PbGeO4 (P-421m) by PET-OMAD-S (machine-learned potential) (remark: without LO-TO splitting) → highest-frequency Γ mode without LO–TO splitting 715 cm-1
Ga3AlSb2P2 (Cmm2) by LDA → theoretical minimum direct band gap 0.170 eV
ZrIr2SSe5 (Cm, monoclinic) by r2SCAN+rVV10 → lattice parameter a 13.76 Å, lattice parameter b 3.636 Å, c-axis lattice parameter 8.156 Å, crystal density 7.775 g/cc, mean nearest-neighbor separation 2.479 Å, ∠(a, c) of the conventional cell 109.1 °
Ag2ZnSiO4 (Pc), +1% uniaxial strain along [001] by HSE12 → V/N 13.1 Å³/atom; vs lab value: unstrained Ag2ZnSiO4 (Pc): volume 12.98 Å³/atom (diffraction)
AlIn2P3 (aluminum indium phosphide) (P6_322, hexagonal) by LDA → V/N 18.9 Å³/atom
InGa3N3As (P3m1, trigonal) by r²SCAN (remark: without LO-TO splitting) → highest-frequency Γ mode without LO–TO splitting 632 cm-1
Hf2Zr2CN3 (P3m1, trigonal) by HSE06 → theoretical VBM–CBM gap 0.00 eV
Ba2OTe (P4/nmm, tetragonal) by GGA-PBEsol → incompressibility 39 GPa
In2GaBSb3P (Pmm2, orthorhombic) by PBEsol+D3 → mean density of states in a window of roughly ±0.4 eV centred on EF 0.071 states/eV per atom
WN2 (P-6m2), +1.2% biaxial strain in the (10-10) plane by WC → strain energy 7.200 meV per atom, direction-averaged in-plane stress σip (positive for tension) 10.10 GPa
YAgSeS (P3m1), -1% biaxial strain in the (0001) plane by CHGNet 0.3.0 (machine-learned potential) → strain energy 0.612 meV per atom, direction-averaged in-plane stress σip (positive for tension) -0.399 GPa
In2S (indium sulfide) (Cmcm, orthorhombic), biaxial ε∥ = -1.5%, (001) plane by r²SCAN → maximum first-shell bond length around sulfur 2.988 Å, lattice strain perpendicular to the (001) planes 0.290 %
Mg2CdSe2Te (Cmc21) by optB86b-vdW → me* 0.16 m_0
Fe3GaSi2 (P6/mmm) by MACE-MPA-0 (machine-learned potential) → polycrystalline shear modulus in the Voigt-Reuss-Hill approximation 78.03 GPa, VRH Young's modulus 196.6 GPa, elastic stiffness coefficient c11 260.1 GPa, elastic stiffness coefficient c12 108.2 GPa, elastic stiffness coefficient c13 72.85 GPa, elastic stiffness coefficient c33 212.2 GPa
FeSi2 (Fm-3m), +1% biaxial strain in the (111) plane, other dimensions held by r2SCAN-L → mean density of states in a window of roughly ±0.2 eV centred on EF 0.904 states/eV per atom, avg. Fermi velocity vF 3.955 10⁵ m/s, strain energy 2.730 meV per atom, direction-averaged in-plane stress σip (positive for tension) 3.741 GPa
Sn7Ge3PbSi (P3m1, trigonal), pressure: 3 GPa by GGA-PBEsol (remark: without LO-TO splitting) → highest-frequency Γ mode without LO–TO splitting 327 cm-1
RbRhS2 (rubidium rhodium sulfide) (R-3m, rhombohedral) by PET-MAD-S 1.6 (machine-learned potential) → V/N 21.0 Å³/atom
AgHgInSe3 (silver mercury indium selenide) (Cm, monoclinic) by AK13 → me* 0.10 m_0
KCsAl2Si2 (potassium cesium aluminum silicide) (P4mm, tetragonal) by LDA → V/N 25.7 Å³/atom
intermetallic Fe3Al (Fm-3m, cubic) by MACE-MPA-0 (machine-learned potential) → V/N 12.1 Å³/atom
Hf2SeS3 (P-3m1) by rVV10 → Γ-point frequency of the computational cell's topmost phonon branch 318.7 cm-1, HfS2–HfSe2 mixing energy (P-3m1 endmembers as reference) 2.733 meV per atom
intermetallic CaScAu2Ga2 (P-3m1, trigonal), pressure: 8 GPa by HSE06 → mean density of states in a window of roughly ±0.2 eV centred on EF 0.321 states/eV per atom
LiYRhSb (lithium yttrium rhodium antimonide) (F-43m, cubic) by GGA-PBEsol → me* 0.39 m_0
Mg4NbS3O2 (Cm) by HSE06 → V/N 14.4 Å³/atom